First-principles data

We ran DFT-PBEsol on hcp titanium and found that its density of states within about 0.2 eV of the Fermi level is 1.102 states/eV per atom and its mean Fermi velocity is 2.692 10⁵ m/s.
We ran AM05 on the (11-20) surface of SnGe2Se3 (P3m1) (6.0 Å film) (remark: doubtful: it includes the strain energy of another functional's geometry) and found that its surface energy is 0.4 J/m2.
When a neutral missing germanium atom (site 4 of 7) in Sn5Ge11 (Pmm2) (32-atom cell) is calculated with DFT-r2SCAN, the density of states within about 0.4 eV of the Fermi level is 0.180 states/eV per atom.
When O substituting for N (site 1 of 2) in β-Si3N4 (P63/m) (1 in 16) is calculated with DFT-PBE (remark: doubtful: it includes the strain energy of another functional's geometry), the substitution energy is 1.1 eV.
When the (11-20) surface of Al2PAs (R3m) (3.9 Å film) is calculated with HSE06@PBE, the calculated band gap is 2.9 eV.
We ran PBE+D3(BJ) on In2SeS (R3m) and found that its volume is 27 Å³/atom.
When InGaNAs (R3m) is calculated with DFT (LDA), the formation energy is -0.2 eV/atom.
When a neutral hydrogen interstitial in Ge5Si3 (P3m1) (32-atom cell, Ge-rich) is calculated with DFT-PBEsol, the formation energy is 1.3 eV.
When the neutral arsenic self-interstitial in GaAl4P3As2 (Cm) (30-atom cell) is calculated with DFT-PBE, the largest shift of a host atom is 1.196 Å.
We ran DFT (LDA) on a neutral Zr-on-Ti antisite (site 1 of 2) in ZrTi3O8 (Cmmm) (48-atom cell, from the pure elements) and found that its formation energy is -0.9 eV.
When wurtzite InSb (P63mc) is calculated with PBEsol0, the calculated gap between filled and empty levels is 0.056 eV.
When the (100) facet of NbWSi4 (C2/m) (4.0 Å film) is calculated with rSCAN, the calculated band gap is 0.0 eV.
We ran DFT-PBEsol on the (100) facet of SnSiO4 (I-4) (5.3 Å film) and found that its surface energy is 0.6 J/m2.
We ran DFT-r2SCAN on a neutral Te vacancy (next to 4 Bi, 1 In and 1 Sb) in a sheet of Bi2InSbTe6 (20-atom cell) and found that its height between the outermost atoms is 7.353 Å, its mean outward shift of the defect site's first shell of neighbours is -0.109 Å and its largest shift of a host atom is 0.343 Å.
When a neutral missing rhodium atom in LaLuRh6B4 (P6/mmm) (36-atom cell, from the pure elements) is calculated with DFT-PBE, the formation energy is 2.7 eV.
We ran DFT-r2SCAN on the (11-20) facet of K2PtC2 (P-3m1) (12.7 Å film) and found that its electron affinity is 2.0 eV.
When an aluminum atom occupying a germanium lattice site in melilite-type Ba2ZnGe2O7 (1 in 4) is calculated with DFT-PBEsol, the substitution energy is -0.6 eV.
When a two-dimensional crystal of Bi3SbTe6 (Pm) (2 layers) is calculated with r2SCAN+D3(BJ), the mean distance to the nearest neighbour is 3.056 Å, the height between the outermost atoms is 18.00 Å and the mean spacing of the layers is 10.49 Å.
We ran DFT-PBEsol on BaSrSbVO6 (F-43m) (remark: doubtful) and found that its density of states within about 0.4 eV of the Fermi level is 0.391 states/eV per atom and its spin polarisation near the Fermi level is 96.77 %.
When CaBi2 (Cmcm) is calculated with DFT-PBEsol, the volume is 30 Å³/atom. In the lab, it shows a volume of 30.82 Å³/atom (diffraction).
When the (010) facet of titanium dioxide (Pnma) (3.8 Å film) is calculated with DFT (LDA), the electron affinity is 4.7 eV. In the lab, TiO2 (phase not stated) shows an electron affinity of 4.1 eV (from conduction band minimum versus vacuum).
When the neutral silicon self-interstitial in diamond cubic silicon (Fd-3m) (32-atom cell, from the pure elements) is calculated with DFT (LDA) (remark: doubtful: it includes the strain energy of another functional's geometry), the formation energy is 3.3 eV.
We ran WC on a neutral missing gallium atom (site 2 of 2) in Ga2AlInO6 (R3) (40-atom cell) and found that its calculated widest gap near the Fermi level is 2.438 eV and its calculated gap between filled and empty levels is 0.000 eV.
We ran PBE+D3(BJ) on the (11-20) facet of GaAl4P5 (R3m) (5.8 Å film) and found that its electron affinity is 5.2 eV.